Calculated properties

crystal, space group, case, method, result, observed
LaO₄Ta, "P2₁, monoclinic", -, PBEsol, bulk modulus 163 GPa, -
BaSrTi2O6, R3m, "+2% biaxial strain in the (0001) plane, other dimensions held", HSEsol, computed minimum direct band gap 3.711 eV, "BaSrTi2O6 (alloy, Pm-3m): smallest direct gap 3.96 eV (film, optical transmittance)"